DFT results

Measurements on AlN (P63mc) find a shear modulus of 127 GPa (ceramic, hot pressed, 1% porosity), a Poisson's ratio of 0.25 (ceramic, 298 K) and a transverse speed of sound of 6.4 km/s (from the single-crystal elastic constants). Measurements on AlN (hexagonal, P63mc) find a Young's modulus of 350 GPa (ceramic). Measurements on AlN (wurtzite, P63mc) find a longitudinal speed of sound of 10127 m/s. MACE-MPA-0 (machine-learned potential) predicts that rock salt AlN has a shear modulus (VRH average) of 222.4 GPa, an aggregate Young's modulus Y (VRH) of 514.0 GPa, an energy relative to zinc blende of 162.7 meV/atom, a Voigt-Reuss-Hill Poisson ratio ν_VRH of 0.156, a polycrystalline longitudinal sound velocity of 11.52 km/s and a S-wave velocity of the polycrystalline material of 7.357 km/s.
PBEsol gives Sc2LaS4Br (P4/mmm) (applied [001]–[100] shear of +4.5%) (remark: without LO-TO splitting) an ω_max(Γ) of 314 cm^-1.
PBE predicts that SnGeC14 (P-4m2) (pressure: 4 GPa) has a V/N of 7.6 Å³/atom.
Experimentally, Ta (Im-3m) has a density of 16600 kg/m³ (at STP). PBEsol gives face-centered cubic Ta a crystallographic density Dx of 16.49 g/cc, a mean nearest-neighbour distance of 2.954 Å, a unit-cell parameter a of 4.177 Å and a d_min(Ta–any atom) of 2.954 Å.
PBEsol predicts that Al3Sc2YN6 (Cm) has an effective mass of electrons of 0.34 mₑ.
In the lab, unstrained Ba2SiO4 (Pnma) shows a volume of 15.84 Å³/atom (diffraction). rigid-ion Morse (force field) gives beta-K2SO4-type Ba2SiO4 (under biaxial strain of +1.5% in the (010) plane) a V/N of 16.8 Å³/atom.
r2SCAN+D3(BJ) predicts that AlB7P8 (Pmm2) has a V/N of 16.9 Å³/atom.
PBEsol gives an isolated sheet of BiTeCl (uniaxial strain of -1.6% parallel to the shortest primitive vector) (remark: without LO-TO splitting) an ω_max(Γ) of 195 cm^-1.